Calculated properties

At the DFT (PBE) level, tetragonal perovskite potassium niobate (remark: without LO-TO splitting) shows a highest zone-center phonon frequency of 639 cm⁻¹. Experimentally, KNbO3 (orthorhombic perovskite, Amm2) has a highest zone-centre phonon of 600 cm⁻¹ (ceramic, 300 K, Raman). At the rSCAN level, Mo3IrPt2Si3 (space group P3m1) (remark: doubtful: it includes the strain energy of another functional's geometry) shows a formation energy of -0.2 eV per atom. According to PBE+U, PrPd2Sb2 (space group I4/mmm) (constrained to the PrNi2Sb2 lattice) has a calculated band gap of 0.0 eV. At the revTPSS level, SrAl2ZrO6 (space group P4/mmm) shows a hole mass (harmonic mean over directions) of 0.766 m_e. At the DFT-LDA level, rock-salt niobium carbide shows a volume of 11 Å³ per atom. As measured, NbC (Fm-3m) has a volume of 11.16 Å³/atom (diffraction). At the DFT-LDA level, SnSi2Ge3 (space group Imm2) (-3% strain along the [010] axis, no transverse cell relaxation) (remark: without LO-TO splitting) shows a highest zone-center phonon frequency of 422 cm⁻¹. According to revPBE, Ti2SiGe3 (space group Cm) (on the lattice of Sn2SiGe3) has a density of states within about 0.2 eV of the Fermi level of 0.987 states/eV per atom. At the DFT (PBEsol) level, NiAs (space group P63/mmc) (started as wurtzite) (remark: doubtful: it includes the strain energy of another functional's geometry) shows an energy relative to the P63/mmc structure of 312.5 meV/atom.